Simulation summary

| compound | symmetry | case | functional | remark | result | lab value |
|---|---|---|---|---|---|---|
| KNaLiVS4 | I-4 | - | SevenNet-l3i5 (machine-learned potential) | - | heat of formation -1.1 eV atom⁻¹ | - |
| AlGaTe₃ | #36 | - | HSE06+D3(BJ) | - | average volume per atom 27 A^3/atom | - |
| Ba2NF | R-3m | +1.6% biaxial strain in the (0001) plane | vdW-DF2 | - | E_strain 3.231 meV/atom; half-trace of the in-plane stress tensor (compression negative) 1.436 GPa | - |
| Cd2Pb3S2Te3 | R3m | - | HSE | - | calculated bandgap energy 0.7 eV | - |
| NbCr₂C₂N | #38 | on the lattice of NbW2C2N | GGA-PBEsol | - | nearest-neighbor distance averaged over all atoms 2.179 Å; average nearest-neighbor distance at the 6-coordinate Cr site 2.171 Å | - |
| Nb₂MoRu | #123 | - | vdW-DF2 | - | electronic density of states near the Fermi level (within about 0.2 eV) 0.501 states/eV per atom; average vF 5.098 10⁵ m/s | - |
| CsNa₂Bi | #59 | - | GGA-PBEsol | - | average volume per atom 40 A^3/atom | - |
| BaTiAs2 | P63/mmc | +1.2% biaxial strain in the (0001) plane | MS2 | - | electronic density of states near the Fermi level (within about 0.2 eV) 0.250 states/eV per atom | - |
| GePtS₃Se | #12 | - | r²SCAN | - | heat of formation -0.4 eV atom⁻¹ | - |
| Cu₂CdCl₄ | #111 | - | PET-OMAD-S (machine-learned potential) | - | arithmetic mean of the Voigt and Reuss shear moduli 7.64 GPa; aggregate Young's modulus Y (VRH) 20.71 GPa; single-crystal elastic constant C11 28.73 GPa; single-crystal elastic constant C12 20.99 GPa; single-crystal elastic constant C13 21.04 GPa; single-crystal elastic constant C33 31.16 GPa | - |
| SrCO₃ | #160 | +1.5% uniaxial strain along [0001] | PBE0-1/3 | - | average volume per atom 13 A^3/atom | unstrained SrCO3 (Pnma): volume 12.95 Å³/atom (diffraction) |
| ScGaAl₂N₄ | #65 | +0.75% uniaxial strain along [100] | B1WC | - | calculated direct band gap 3.477 eV | - |
| ZnHfN₂ | #122 | +1.6% biaxial strain in the (001) plane | r²SCAN | - | E_strain 3.163 meV/atom; half-trace of the in-plane stress tensor (compression negative) 2.309 GPa | - |
| CuAlF5 | Immm | - | r²SCAN | - | largest atomic spin magnetic moment 0.817 Bohr magnetons | - |
| Cd₃HgSSe₃ | #6 | - | HISS | - | directionally averaged hole effective mass (harmonic mean) 0.311 m0; mixing enthalpy with respect to Pm Cd₄SSe₃ and Pm Hg₄SSe₃ 5.888 meV/atom | - |
| Sr₂Sb₂O₂S₃ | #12 | -2.4% biaxial strain in the (001) plane | DD-RSH-CAM | - | calculated direct band gap 1.979 eV | unstrained Sr2Sb2O2S3 (P21/c): band gap 2.44 eV (powder, diffuse reflectance) |
| MnTlAl2 | I4/mmm | - | r²SCAN | not the ground state | min. optical phonon freq. at Γ (imag. as negative) 77.62 cm-1 | - |
| K₃SbSe₃ | #160 | on the lattice of K3SbTe3 | HISS | - | calculated bandgap energy 3.1 eV | - |
| CrFe₂I₆ | #12 | - | rVV10 | - | heat of formation -0.5 eV atom⁻¹ | - |
| fluorite-type SrCl₂ | - | - | HSE06+BSE | - | refractive index at 589 nm including excitonic effects 1.858 | refractive index 1.65 (at 589 nm) |
| Ir₃Ru | #44 | - | SevenNet-0 (machine-learned potential) | - | average volume per atom 14 A^3/atom | - |
| In₂AlP₂Sb | #156 | - | PET-OMat-S (machine-learned potential) | - | min. optical phonon freq. at Γ (imag. as negative) 40.35 cm-1 | - |
| Hg₃ZnSTe₃ | #160 | - | GGA-PBEsol | - | min. optical phonon freq. at Γ (imag. as negative) 15.20 cm-1 | - |
| Sm2ZnAl | P4/mmm | - | PET-OMat-S (machine-learned potential) | - | single-crystal elastic constant C44 45.27 GPa; ν (Hill average) 0.291; aggregate compressional wave velocity VP 3.684 km/s; transverse elastic wave velocity in the polycrystal 2.002 km/s; Debye temperature derived from elastic moduli 228.8 K | - |
| TeO2 | Fdd2 | +2% uniaxial strain along [010], other dimensions held | GLLB-SC | - | calculated direct band gap 5.949 eV | unstrained TeO2 (alpha-TeO2 (paratellurite), P41212): smallest direct gap 3.79 eV (powder, diffuse reflectance spectroscopy) |
| Ca3Nb2O8 | C2/m | - | r2SCAN0 | - | calculated bandgap energy 6.8 eV | - |
| Ag₂AlBSe₄ | #82 | - | LDA | - | heat of formation -0.3 eV atom⁻¹ | - |
| LaPt2GaGe | I4mm | - | PET-OMAD-S (machine-learned potential) | - | single-crystal elastic constant C11 146.1 GPa; single-crystal elastic constant C12 72.65 GPa; single-crystal elastic constant C13 103.2 GPa; single-crystal elastic constant C33 172.8 GPa; single-crystal elastic constant C44 57.83 GPa | - |
| InGa2PSb2 | Cm | - | r²SCAN | - | average volume per atom 28 A^3/atom | - |
| CoAuAg₂ | #160 | on the lattice of PtAuAg2 | r²SCAN | - | min. optical phonon freq. at Γ (imag. as negative) 36.00 cm-1 | - |
| NiAl₃ | #47 | - | HSEsol | - | electronic density of states near the Fermi level (within about 0.2 eV) 0.306 states/eV per atom | - |
| MgZn₂S₂Te | #44 | - | LDA | - | directionally averaged hole effective mass (harmonic mean) 0.569 m0 | - |